Simulation summary

WMoCuAl5 [P4/mmm], -1.5% biaxial strain in the (110) plane by EAM (force field) => atomic volume 15.8 Å3/atom
NaCl-type aluminum arsenide by PBEsol => atomic volume 18.2 Å3/atom; vs lab value: AlAs (F-43m): volume = 22.67 Å³/atom (diffraction)
ordered AlP0.25As0.75 [Pmm2, no. 25], (001) plane strained biaxially by +3% by PBEsol (remark: doubtful) => static relative permittivity 11.7
CdTeMoO6, 2D sheet, uniaxial ΔL/L0 = -3% along the in-plane direction orthogonal to a shortest lattice vector by LDA => conduction band minimum below the vacuum level 5.18 eV
ordered Hf0.5Zr0.5O2 [Cmmm, no. 65] by PBEsol => atomic volume 12.5 Å3/atom
SnBeSe2 [R-3m, no. 166] by PET-OMat-S (machine-learned potential) => lowest zone-center optical phonon frequency (negative if imaginary) -123.1 1/cm
Ag2CuIn [P3m1] by PW91 => average DOS within approximately ±0.4 eV of the Fermi level 0.297 states/eV per atom
aluminum niobate (AlNbO4) [P-4m2, no. 115] by PBE => lowest zone-center optical phonon frequency (negative if imaginary) 24.81 1/cm
ZrHfN2 [P4/mmm] by PBEsol => Debye temperature from elastic constants 576.0 K
HfVCo7 [Cmme, no. 67] by PBE => largest single-site spin moment (m_max) 1.300 μB
Pt2ZnAg [P4/mmm, no. 123], (001) plane strained biaxially by -1% by MACE-MPA-0 (machine-learned potential) => atomic volume 15.6 Å3/atom
Co2NiSi6 [P-3m1, no. 164], 8 GPa by GFN1-xTB (tight binding) => atomic volume 13.3 Å3/atom
α-quartz silica [P3221, no. 154] by non-SCC DFTB (tight binding) => relative energy E_rel (reference: Ima2 structure) -1.27 meV/atom
Mo2NbN3 [P-6, no. 174], +1.5% strain applied along the [0001] axis by MACE-MPA-0 (machine-learned potential) => E(ε) − E(0) 1.831 meV/atom, uniaxial tensile stress (negative in compression) 3.542 GPa
BaS [P63/mmc], started as wurtzite by PBE => relative energy (rocksalt phase = 0) 99.76 meV/atom
In4GaSb3P2 [Imm2, no. 44] by PET-MAD-S 1.6 (machine-learned potential) => atomic volume 29.6 Å3/atom
Fe2CoPd [P4/mmm, no. 123], (001) plane strained biaxially by -1.2% by PBE => strain perpendicular to the (001) plane 1.544 %
SnPb7 [Pmm2, no. 25], 2 GPa by PBEsol => computed E_gap 0.00 eV
CoPdSi2 [P21, no. 4], +1.5% strain applied along the [010] axis by PBEsol => average DOS within approximately ±0.2 eV of the Fermi level 0.421 states/eV per atom, E(ε) − E(0) 1.220 meV/atom, uniaxial tensile stress (negative in compression) 2.131 GPa
TiMo3Co8 [P-4m2, no. 115], (001) plane strained biaxially by +1% by EAM (force field) => atomic volume 13.2 Å3/atom
Sc2AlInN4 [Pmm2, no. 25] by PBEsol (remark: doubtful) => hole effective mass (harmonic mean over directions) 0.576 m_e
Bi2FeAlO6 [C2/m, no. 12] by PBE (remark: doubtful) => largest single-site spin moment (m_max) 2.164 μB
Zr2NbRu3Si3 [Amm2, no. 38], -2% strain applied along the [010] axis by PBEsol => atomic volume 15.1 Å3/atom
InGa2As3 [Pm, no. 6], Pm chemical order, 44% hetero-pairs by r2SCAN => configurational energy relative to the ordered Pm structure containing 50% unlike pairs -2.048 meV/atom
NbW2Ga6 [C222, no. 21] by PBE (remark: doubtful: it includes the strain energy of another functional's geometry) => heat of formation 0.09 eV/atom
BaCd2P2 [P-3m1, no. 164], (0001) plane strained biaxially by -1.6% by PBE (remark: doubtful) => static relative permittivity 23.1
FeCo3 [Pmm2, no. 25], (010) plane strained biaxially by -3% by EAM (force field) => atomic volume 10.7 Å3/atom
ordered AlSe0.75S0.25 [P3m1, no. 156], (0001) plane strained biaxially by -1.5% by PBE+D3(BJ) => computed E_gap 1.34 eV
B2 ruthenium monosilicide by PBEsol => average DOS within approximately ±0.2 eV of the Fermi level 0.116 states/eV per atom, shear modulus (VRH average) 120.5 GPa, E_VRH 316.1 GPa, c11 540.1 GPa, c12 148.3 GPa, c44 86.17 GPa
ordered In0.5Sc0.5N [P3m1, no. 156] by GW (G₀W₀@PBE) => computed minimum direct energy gap 2.118 eV
TiCoAl2 [P4/mmm] by MACE-MPA-0 (machine-learned potential) => heat of formation -0.49 eV/atom
NiAs-type aluminum phosphide, (0001) plane strained biaxially by +1% by r2SCAN => atomic volume 16.2 Å3/atom